SevenNet-l3i5 (machine-learned potential) run on CaIrRhO6 in P-31m finished: wavenumber of the lowest-lying optical phonon at the Brillouin zone centre (negative if imaginary) = 51.72 1/cm
r²SCAN run on RhCoFeV in No. 47 (remark: doubtful) finished: formation energy from the elements = -0.21 eV per atom
HSE06+D3 run on CuC2N3 in Cmcm, -2% uniaxial strain along [001] finished: unit-cell parameter a = 3.589 Å, b lattice parameter = 6.306 Å, lattice constant c = 15.32 Å, ρ = 2.482 g/cc, average nearest-neighbour interatomic distance = 1.290 Å, minimum first-shell coordination distance d_min of Cu = 1.808 Å; vs measured: CuC2N3 (Cmcm): a = 3.563, b = 6.111, c = 15.259 Å (293 K, powder X-ray diffraction, on the paper's own axes)
r²SCAN run on PbCuHf in No. 62, -2% biaxial strain in the (100) plane finished: computed E_g = 0.00 eV
r²SCAN run on SnCu4Ag in No. 216 finished: volume per atom = 14.2 Å^3/atom
AM05 run on Ni5In2Sn in I4/mmm finished: D(E) averaged from about 0.2 eV below to about 0.2 eV above E_F = 0.648 states/eV per atom
LDA run on lanthanum yttrium oxide (LaYO3) in No. 156 finished: formation energy from the elements = -3.80 eV per atom
r²SCAN+rVV10 run on TaReTe4 in Pmmn finished: median energy of optical transitions = 3.259 eV
PBEsol+D3(BJ) run on InGeP in No. 156, -1.5% biaxial strain in the (0001) plane finished: strain energy per atom = 5.300 meV/atom, half-trace of the in-plane stress tensor (compression negative) = -2.368 GPa
rVV10 run on C4N5S3 in No. 2 finished: formation energy from the elements = 0.27 eV per atom
PET-OMat-S (machine-learned potential) run on Mg2Ge2S3Se in No. 166 finished: formation energy from the elements = -0.78 eV per atom
GFN1-xTB (tight binding) run on Bi2Se2Te in No. 160, +3% biaxial strain in the (0001) plane, other dimensions held finished: strain energy per atom = 15.99 meV/atom, half-trace of the in-plane stress tensor (compression negative) = 2.892 GPa